{"formula": "monoclinic Zn3(AsO4)2 (011) surface", "sg": "P2_1/c", "xc": "r²SCAN", "semilocal electron affinity [eV]": 5.05, "semilocal ionisation energy [eV]": 8.09}
{"formula": "DyBiBr6", "sg": "C2", "xc": "rev-vdW-DF2", "remark": "4f moments left out", "magnetic moment [μB per atom]": 0.00}
{"formula": "Hf3B4", "sg": "Immm", "xc": "r²SCAN", "theoretical band gap [eV]": 0.00}
{"formula": "orthorhombic ScGe2 (061) surface", "sg": "Cmcm", "xc": "PBEsol", "surface energy [J/m²]": 1.21}
{"formula": "cubic BiRhTe (210) surface", "sg": "P2_13", "xc": "r2SCAN+rVV10", "surface energy [J/m²]": 1.22}
{"formula": "tetragonal La3Rh2B2N3", "sg": "I4/mmm", "case": "neutral nitrogen-site vacancy, nitrogen-rich environment", "xc": "r²SCAN", "formation energy [eV]": 3.08}
{"formula": "MgHg2Se2S", "sg": "Cmc21", "xc": "HSE06+D3", "theoretical least direct gap [eV]": 1.35, "theoretical band gap with spin-orbit coupling [eV]": 1.28, "density [g/cm³]": 6.57, "energy above competing phases [meV/atom]": 89}
{"formula": "orthorhombic Hf4AlC2", "sg": "Cmcm", "case": "dilute solid solution of sulfur", "xc": "r²SCAN", "heat of solution of S on C's site [eV]": -3.23, "heat of solution of S on C's site at saturation [eV]": 0.29, "change of volume by one atom of S on C's site [Å³]": 9.1}
{"formula": "Ca2Zn(PO4)2", "sg": "P-1", "xc": "r²SCAN", "theoretical band gap [eV]": 4.44}
{"formula": "hexagonal SrRh6Si3As", "sg": "P-6m2", "xc": "r²SCAN", "density [g/cm³]": 8.69, "energy above competing phases [meV/atom]": 60, "cohesive energy [eV/atom]": 5.48, "states at Fermi level [per eV per atom]": 0.32}
{"formula": "orthorhombic In2Mo3O12", "case": "interstitial nitrogen atom", "xc": "r²SCAN", "binding energy of one added N atom [eV]": -3.12, "volume that one added N atom takes up [Å³]": -16.8, "change of the cell's net moment with one N atom added [μB]": 1}
{"formula": "Sr2CuO3", "sg": "Immm", "experiment": "volume = 14.54 Å³/atom (diffraction)", "xc": "r2SCAN+U+rVV10", "volume [Å³ per atom]": 14.3}